DFT results

As measured, Cu3AsS4 (enargite, Pmn21) has a band gap of 1.28 eV. According to HSE06, cubic Cu$_3$AsS$_4$ (space group P-43m, No. 215) (remark: doubtful: the step to a band edge, which was taken from another method's bands, may not hold here) has a calculated band-gap energy of 1.29 eV.
At the r²SCAN level, Hf2ZrTiO8 (space group C222) (+1.5% biaxial strain in the (001) plane) shows a calculated band-gap energy of 3.45 eV.
According to PBEsol, TiHf2O6 (space group C222) has a calculated band-gap energy of 4.29 eV.
At the HSE06@PBE level, tetragonal ZrGeO$_4$ (space group I-4m2, No. 119) (at 8 GPa) shows a calculated band-gap energy of 5.01 eV.
At the HSE06@PBE level, rhombohedral CaAl$_2$HfO$_6$ (space group R32, No. 155) (at 2.5 GPa) shows a calculated band-gap energy of 5.87 eV.
At the HSE06@PBE level, trigonal Cd$_3$Hf$_2$SnO$_9$ (space group P3m1, No. 156) shows a calculated band-gap energy of 1.67 eV.
According to HSE06@PBE, AgAlSSe (space group Cc) (+0.75% biaxial strain in the (010) plane) has a calculated band-gap energy of 2.49 eV.
When SrHfO3 (Pm-3m) is measured, the band gap is 6.1 eV (cubic perovskite). According to HSE06@PBE, cubic SrHfO$_3$ (space group Pm-3m, No. 221) has a calculated band-gap energy of 5.52 eV.
Experiment gives unstrained CoAl (Pm-3m) a band gap of 0 eV (metallic, no gap). According to PBE, CsCl-type CoAl (+1% biaxial strain in the (110) plane) has a calculated band-gap energy of 0.00 eV.
According to PBEsol, a 2D sheet of Sn$_2$SbPCl$_2$ (on the lattice of Sn2AsPCl2) has a calculated band-gap energy of 0.77 eV.
According to PBEsol, cubic LuYOsMg (space group F-43m, No. 216) (+1.6% uniaxial strain along [110], other dimensions held) has a calculated band-gap energy of 0.00 eV.
At the HSE06@PBE level, orthorhombic CaMgF$_4$ (space group Pmn2$_1$, No. 31) (on the lattice of SrMgF4) shows a calculated band-gap energy of 7.76 eV.
At the r²SCAN level, marcasite FeS$_2$ (space group Pnnm, No. 58) (+1.5% biaxial strain in the (001) plane) shows a calculated band-gap energy of 1.17 eV.
As measured, Li2O (Fm-3m) has a band gap of 8.0 eV (single crystal). At the HSEsol level, cubic Li$_2$O (space group Pn-3m, No. 224) shows a calculated band-gap energy of 4.14 eV.
At the LDA level, Mg5STe4 (space group R3m) shows a calculated band-gap energy of 1.78 eV.
At the PBE level, monoclinic CoNi$_4$Si$_{10}$ (space group C2/m, No. 12) (+1.5% uniaxial strain along [010]) shows a calculated band-gap energy of 0.00 eV.
At the PBEsol level, pyrochlore Y$_2$Hf$_2$O$_7$ (-3% biaxial strain in the (001) plane, other dimensions held) shows a calculated band-gap energy of 2.87 eV.
At the LDA level, tetragonal Cs$_2$AuAsI$_6$ (space group P4/mmm, No. 123) shows a calculated band-gap energy of 0.00 eV.
When unstrained ZnGeN2 (beta-NaFeO2-type orthorhombic, Pna21) is measured, the band gap is 3.4 eV (powder, UV-vis diffuse reflectance). According to r2SCAN+D3(BJ), hexagonal ZnGeN$_2$ (space group P-6m2, No. 187) (on the lattice of ZnSiN2) has a calculated band-gap energy of 0.00 eV.
According to AM05, orthorhombic PtPdSi$_2$ (space group Pmc2$_1$, No. 26) (+1% biaxial strain in the (001) plane) has a calculated band-gap energy of 0.00 eV.
According to PBE0@PBE, monoclinic GeSi$_3$O$_8$ (space group C2/m, No. 12) (-3% biaxial strain in the (100) plane) has a calculated band-gap energy of 7.04 eV.
According to AM05, BaSrMo2O6 (space group P4/mmm) (-3.6% biaxial strain in the (001) plane) has a calculated band-gap energy of 0.00 eV.
At the HSE06@PBE level, spinel MgIn2O4 (space group Fd-3m) (at 15 GPa) shows a calculated band-gap energy of 3.96 eV.
At the PBEsol level, tetragonal MnRu$_2$Al (space group I4/mmm, No. 139) (on the lattice of MnFe2Al) shows a calculated band-gap energy of 0.00 eV.
According to r²SCAN, trigonal GaBNAs (space group P3m1, No. 156) (at 1 GPa) has a calculated band-gap energy of 0.00 eV.
At the PBEsol level, Sc2In (space group P63/mmc) shows a calculated band-gap energy of 0.00 eV.
As measured, LaAlO3 (phase not stated) has a band gap of 5.8 eV. According to PBE, cubic LaAlO3 (space group Pm-3m) has a calculated band-gap energy of 3.49 eV.
At the HSE06 level, YSc2N3 (space group P4/mmm) (+1.5% biaxial strain in the (100) plane) shows a calculated band-gap energy of 0.82 eV.
At the HSE06 level, Ge2SbAlTe5 (space group P3m1) shows a calculated band-gap energy of 0.26 eV.
According to r²SCAN, tetragonal FeSe (space group P4/nmm, No. 129) (+3% uniaxial strain along [110], other dimensions held) (remark: doubtful) has a calculated band-gap energy of 0.00 eV.
According to PBE+D3(BJ), orthorhombic GaAl$_5$As$_6$ (space group Pmm2, No. 25) (+1.5% biaxial strain in the (001) plane) has a calculated band-gap energy of 1.24 eV.
At the LDA level, Sn2GeSi3N8 (space group Pm) shows a calculated band-gap energy of 1.93 eV.